Computed values

At the DFT (r2SCAN) level, orthorhombic SrVNO2 (space group #46) (remark: doubtful) shows a length of lattice vector c of 8.235 Å.
At the DFT (r2SCAN) level, tetragonal TaAl (space group #129) shows an intrinsic resistivity at 300 K of 21 μΩ cm. Experiment gives TaAl (phase not stated) a resistivity of 27 μΩ cm.
According to mBJ, cubic dipotassium sodium aluminum hexafluoride (space group #225) has a computed energy band gap of 11.2 eV.
According to vdW-DF2, tetragonal Nb8Ag (space group #139) has a density of electronic states g(E) within roughly 0.2 eV on either side of the Fermi level of 1.090 states/eV per atom.
According to DFT-LDA, rhombohedral HgBiP (space group #160) (remark: doubtful: it includes the strain energy of another functional's geometry) has a ΔHf of 0.2 eV per atom.
At the DFT-LDA level, orthorhombic CsLiTe (space group #62) shows an atomic volume of 36 Å3/atom.
According to DFT-LDA, r-boron nitride (+2% isotropic strain within the (0001) plane) has a min. optical phonon freq. at Γ (imag. as negative) of 734.3 1/cm.
According to LDA (VWN), tetragonal cuprous aluminum chloride (space group #82) has a computed direct gap Eg,dir of 2.763 eV. Experimentally, CuAlCl4 (P-42c) has an optical gap of 4.3 eV (powder, diffuse reflectance edge).
At the DFT (PBEsol) level, orthorhombic Li5AgCu4 (space group #65) (uniaxial strain ∥ [100]: -2.25%, transverse dimensions constant) shows a density of electronic states g(E) within roughly 0.2 eV on either side of the Fermi level of 0.311 states/eV per atom.
At the hybrid DFT (HSE06) level, orthorhombic Al3B2As5 (space group #44) shows a computed direct gap Eg,dir of 1.492 eV and a hole conductivity effective mass (directional harmonic mean) of 0.237 m0.
At the HSEsol level, orthorhombic MgIr3 (space group #44) (-2.25% (001) biaxial strain, out-of-plane dimension fixed) shows a computed energy band gap of 0.0 eV.
At the rVV10 level, orthorhombic CN2OS2 (space group #19) (under 4 GPa) (remark: without LO-TO splitting) shows a highest phonon wavenumber at q = 0 (without LO–TO splitting) of 2145 1/cm.
At the DFT (r2SCAN) level, trigonal GaB2NAs2 (space group #156) (under 1.5 GPa) (remark: without LO-TO splitting) shows a highest phonon wavenumber at q = 0 (without LO–TO splitting) of 909 1/cm.
At the DFT (r2SCAN) level, orthorhombic K2CaCdBiSb (space group #24) shows a ΔHf of -0.7 eV per atom.
According to HSE06+D3(BJ), rhombohedral CaZnAsCl (space group #166) has a ΔHf of -1.5 eV per atom.
At the rVV10 level, trigonal Sn3Se4Te2 (space group #156) shows a min. optical phonon freq. at Γ (imag. as negative) of 17.78 1/cm.